DFT results

* tetragonal K2CaCl4 [I4/mmm, tetragonal]: TPSS calculated band gap 5.18 eV
* hexagonal Nb4Ga3 [P6/mmm, hexagonal], uniaxial strain ε = -0.5% along [1-100]: PBEsol calculated band gap 0.00 eV
* Y3NiLiCuAl3 [P-62c], +2.4% biaxial strain in the (0001) plane, other dimensions held: PBEsol calculated band gap 0.00 eV
* hexagonal UCuGa [P63/mmc, hexagonal]: r2SCAN calculated band gap 0.00 eV
* Pb4Sn2S3Te3 [P3m1]: HSEsol calculated band gap 0.47 eV
* tetragonal BaAu2AlSn [P4/nmm, tetragonal]: HSE06 calculated band gap 0.00 eV
* hexagonal Mn3S2Se [P63mc, hexagonal]: HSE06 calculated band gap 1.94 eV
* rhombohedral VMn3Se6 [R-3, rhombohedral], -1.6% isotropic strain within the (0001) plane: PBEsol+DMFT calculated band gap 0.00 eV
* fcc Ar: LDA calculated band gap 8.10 eV [experiment: band gap = 14.2 eV (exciton series limit in absorption and reflection)]
* trigonal ordered Cd0.75Zn0.25S0.25Se0.75 [P3m1, trigonal], +1.5% axial strain along [1-100] at fixed cross-section: HSE06 calculated band gap 1.53 eV
* trigonal ordered In0.5Ga0.5P [P3m1, trigonal]: BEEF-vdW calculated band gap 0.50 eV [experiment: In0.5Ga0.5P (phase not stated): band gap = 1.8 eV]
* trigonal Ba3SSe2 [P-3m1, trigonal], -1% isotropic strain within the (11-20) plane: evGW0@PBEsol calculated band gap 3.44 eV
* tetragonal Y6Al3O2 [I4/mmm, tetragonal], lattice parameters set to Y6In3O2 values: AM05 calculated band gap 0.00 eV
* tetragonal Ti4Mn3Fe [P4/mmm, tetragonal], +3% isotropic strain within the (100) plane: r2SCAN calculated band gap 0.00 eV
* hexagonal UPt4B [P6/mmm, hexagonal]: HISS calculated band gap 0.00 eV
* Ba2FeZnN [P4/mmm]: r2SCAN (remark: not the ground state; doubtful) calculated band gap 0.00 eV